Task: estimate the DFT (r2SCAN) result for CdMg3Zn2O6 (Cm, #8).
Answer: volume 12.5 Å³ per atom

Task: estimate the PET-OMat-S (machine-learned potential) result for YScCr2O8 (I-4m2, #119).
Answer: volume 12.8 Å³ per atom

Task: estimate the rVV10 result for Cd4IBr7 (Pm) (remark: doubtful: it relaxed to a cell whose proportions differ from the given one's by over 8%).
Answer: volume 30.4 Å³ per atom

Q: What does rev-vdW-DF2 give for ZrSnPtSe5S (Cm, #8)?
A: The volume is 23.4 Å³ per atom.

Task: estimate the DFT-PBEsol result for CsKSSe (P3m1).
Answer: volume 36.3 Å³ per atom

Q: What does PBEsol+D3 give for Cs2AuBi (Cmcm, #63)?
A: The volume is 39.3 Å³ per atom.

Task: estimate the DFT (r2SCAN) result for MoRh3Al2 (P4/mmm).
Answer: volume 13.6 Å³ per atom

Q: What does CHGNet 0.3.0 (machine-learned potential) give for TiW3O8 (P2) (remark: doubtful: it relaxed to a cell whose proportions differ from the given one's by over 8%)?
A: The volume is 11.9 Å³ per atom.

Q: What does DFT-PBEsol give for Nb2CoSi2 (Immm) (remark: doubtful: it relaxed to a cell whose proportions differ from the given one's by over 8%)?
A: The volume is 13.9 Å³ per atom.

Task: estimate the rev-vdW-DF2 result for VCl3 (R-3, #148).
Answer: volume 21.8 Å³ per atom
As measured, VCl3 (R-3) has a volume of 22.62 Å³/atom (diffraction).

Task: estimate the DFT (r2SCAN) result for La2InGe (Amm2, #38).
Answer: volume 30.0 Å³ per atom

Q: What does DFT-PBEsol give for YCoSb2 (P4/nmm, #129)?
A: The volume is 21.3 Å³ per atom.

Task: estimate the DFT-PBEsol result for B1 LaN.
Answer: volume 18.0 Å³ per atom
Measurements on it find a volume of 18.62 Å³/atom (diffraction).

Q: What does SevenNet-0 (machine-learned potential) give for Na2ZnCuF6 (Amm2, #38)?
A: The volume is 11.9 Å³ per atom.

Q: What does PET-OMat-S (machine-learned potential) give for In3Al3N5As (Cm, #8)?
A: The volume is 14.9 Å³ per atom.

Q: What does SevenNet-l3i5 (machine-learned potential) give for Ti3Fe2Ru4Si3 (Imm2, #44)?
A: The volume is 13.0 Å³ per atom.